First-principles data

formula	symmetry	system	functional	remark	result	measured
Zr2PtGe2(100) surface	P4/mbm	13.1 Å thick film	r²SCAN	-	near-Fermi-level density of states (DOS, window half-width ≈ 0.2 eV) 0.486 states/eV per atom	-
ZrNi6Al	P4/mmm	Cu substituting for Ni (next to 4 Al and 8 Ni), 1 in 24	N12	-	near-Fermi-level density of states (DOS, window half-width ≈ 0.4 eV) 0.613 states/eV per atom	-
GeSi5(001) surface	P2/c	4.1 Å film with H-terminated surfaces	sX-LDA	-	conduction band minimum below the vacuum level 3.03 eV	-
ScTi7Ni4	Cm	small pair separation	HSE06	doubtful: it includes the strain energy of another functional's geometry	E_int of the pair (< 0 for attraction) -0.188 eV	-
CaYCuSTe2	Cmcm	Sr-on-Ca substitution, 1 out of 6	r²SCAN	-	unit cell dimension a 4.158 Å; unit-cell parameter b 14.06 Å; unit-cell parameter c 10.46 Å; average of the 2 shortest interatomic distances from the doping site 3.032 Å; ΔV/V (per-atom volumes) 0.918 %	-
IrCu3(11-20) surface	R-3m	6.5 Å thick film	r2SCAN+SOC	doubtful: it includes the strain energy of another functional's geometry	surface energy γ 2.17 J m-2	-
CuSbTe	P213	P substituting for Te, 1 in 8	HSE06	-	substitutional energy 0.59 eV	-
BaPt4Si4	I4/m	-	GGA-PBEsol	-	near-Fermi-level density of states (DOS, window half-width ≈ 0.4 eV) 0.284 states/eV per atom	-
V5Mo3	P4/mmm	Hf-on-Mo substitution (site 2 of 2), 1 out of 12	r2SCAN+D3(BJ)	-	substitutional energy 1.19 eV	-
MgBeZn2Te4	P3m1	Al-on-Zn substitution (site 1 of 2), 1 out of 8	DD-RSH-CAM	-	calculated width of the largest electronic gap close to EF 2.104 eV; calculated energy separation between the highest filled and lowest empty states 0.000 eV	-
Nb5MoSn2	P-4m2	-	BEEF-vdW	-	ΔEf -0.15 eV per atom	-
body-centered cubic sodium	-	-	r2SCAN+rVV10	doubtful	near-Fermi-level density of states (DOS, window half-width ≈ 0.4 eV) 0.513 states/eV per atom	-
MnPt3	P63/mmc	(0001) surface, 4.5 Å film	r²SCAN	-	near-Fermi-level density of states (DOS, window half-width ≈ 0.2 eV) 0.749 states/eV per atom; spin polarisation in the vicinity of the Fermi level -8.75 %; maximum local spin moment 4.356 μ_B	-
K2BaCd2Te4(010) surface	C2/m	4.6 Å thick film	HSE06	-	calculated energy gap 2.60 eV	-
zirconium triselenide	P2_1/m	B-on-Se substitution (site 3 of 3), 1 out of 24	MACE-MPA-0 (machine-learned potential)	doubtful: it includes the strain energy of another functional's geometry	substitutional energy 3.95 eV	-
SrVAlS4	P4/nbm	-	HSE06	-	unit cell dimension a 7.484 Å; unit-cell parameter c 6.059 Å; D_calc 2.875 g/cm^3; mean distance to the closest neighbouring atom 2.393 Å; average distance from V to its 4 nearest neighbors 2.330 Å	-
ScInTe2	R-3m	-	GGA-PBEsol	-	volume 29.0 Å^3/atom	-
Mg2ScPd3	P4/mmm	neutral H interstitial, 24-atom cell, from the pure elements	r2SCAN+SOC	-	E_form -0.14 eV	-
Ba2MgF6(100) surface	I4/mmm	4.0 Å thick film	HSE12s+SOC	-	VBM depth below vacuum 9.94 eV	-
Nb2W3Si3C8	P3m1	-	r²SCAN	-	ΔEf 0.20 eV per atom	-
W2MoGe2Si4	I4mm	-	GGA-PBEsol	-	near-Fermi-level density of states (DOS, window half-width ≈ 0.4 eV) 0.175 states/eV per atom	-
Ba2Sr6Au	Fm-3m	(111) surface, 14.1 Å film	HSE03	doubtful: it includes the strain energy of another functional's geometry	surface energy γ 0.30 J m-2	-
HfPt8	I4/mmm	(100) surface, 16.8 Å film	GGA-PBEsol	-	near-Fermi-level density of states (DOS, window half-width ≈ 0.2 eV) 1.040 states/eV per atom	-
Mg3ZrPt2	Pmc21	neutral Mg-on-Pt antisite (next to 5 Mg and 4 Zr), 24-atom cell	rev-vdW-DF2	-	near-Fermi-level density of states (DOS, window half-width ≈ 0.4 eV) 0.510 states/eV per atom	-
ordered Ba0.5Sr0.5FeO3	P4/mmm	neutral Ba vacancy, calculated in a cell of 40 atoms	PBEsol+DMFT	-	largest local d moment surviving at long times in the paramagnet 3.594 μ_B; largest instantaneous d-electron local moment 3.780 μ_B	-
RbYTl2Cl6	R3	neutral Tl vacancy (site 2 of 2), pure-element reservoirs, 30-atom supercell	PET-OMat-S (machine-learned potential)	-	E_form 2.17 eV	-
Sc3Zr2N4	R-3m	-	SevenNet-l3i5 (machine-learned potential)	-	ΔEf -1.67 eV per atom	-
Ti3MoC3	Cmcm	(001) surface, 8.6 Å film	r²SCAN	-	surface energy γ 1.81 J m-2	-
Co	Fm-3m	W substituting for Co, 1 in 27	GGA-PBEsol	-	substitutional energy 0.46 eV	-
Heusler MnCo2Si	Fm-3m	-	GGA-PBEsol	-	unit cell dimension a 5.560 Å	a = 5.64 Å (L2_1 Heusler, powder X-ray diffraction)
ZnAl2GeN4	I-42m	Si substituting for Ge, 1 in 5	r2SCANh	-	calculated width of the largest electronic gap close to EF 4.375 eV; calculated energy separation between the highest filled and lowest empty states 4.375 eV	-
chalcopyrite cadmium tin phosphide	I-42d	Ga-on-Cd substitution, 1 out of 8	GGA-PBEsol	-	substitutional energy 0.19 eV	-